Formula  Symmetry  Case  Method  Remark  Result  measured
Na₃InI₅Cl  P1, triclinic  -  r2SCAN+D3(BJ)-ATM  -  electron effective mass 0.66 m_e  -
HBr phase III  Cmc2₁, orthorhombic  -  HSE06+D3  -  lowest optical phonon at the zone centre (negative if imaginary) 36.78 cm⁻¹  -
tungsten vanadium carbide (WV₂C₃)  Cm, monoclinic  -  PET-MAD-S 1.6 (machine-learned potential)  -  lowest optical phonon at the zone centre (negative if imaginary) 216.3 cm⁻¹  -
potassium strontium tin sulfide (K₂SrSnS₄)  I4̄2m, tetragonal  -4.5% biaxial strain in the (001) plane, other dimensions held  r2SCAN  without LO-TO splitting  highest zone-center phonon 339 cm-1  -
SrAuBi  I41md  -  HISS  -  volume 31.0 Å³/atom  SrAuBi (P63/mmc): volume = 28.80 Å³/atom (diffraction)
LiSr2AgO4  P4/mmm  -  PBEsol  -  electron effective mass 1.06 m_e  -
cobalt indium germanide (Co₂InGe₂)  P3̄m1, trigonal  -  HSE06  -  calculated band gap 0.00 eV  -
Zn₂InPN₄  Pmn2₁, orthorhombic  -  PET-OMat-S (machine-learned potential)  -  volume 11.9 Å³/atom  -
intermetallic WNi₂Al  P4/mmm, tetragonal  -  HSE12+SOC  -  calculated band gap 0.00 eV  -
InBN₂  P4̄m2, tetragonal  -  PET-MAD-S 1.6 (machine-learned potential)  -  volume 9.9 Å³/atom  -
B-type Y₂O₃  -  +3.38% shear strain between [100] and [010]  r2SCAN  -  energy relative to the unstrained cell 4.881 meV/atom; shear stress 3.363 GPa  -
Y3AgZn2  P4/mmm  -  r2SCAN  -  density of states within about 0.2 eV of the Fermi level 0.771 states/eV per atom; Drude plasma energy (mean over directions) 3.687 eV; Drude plasma energy (in the basal plane) 3.823 eV; Drude plasma energy (along c) 3.398 eV; resistivity times mean free path, ρλ (mean over directions) 14.73 10⁻¹⁶ Ω m²; resistivity times mean free path, ρλ (in the basal plane) 13.98 10⁻¹⁶ Ω m²  -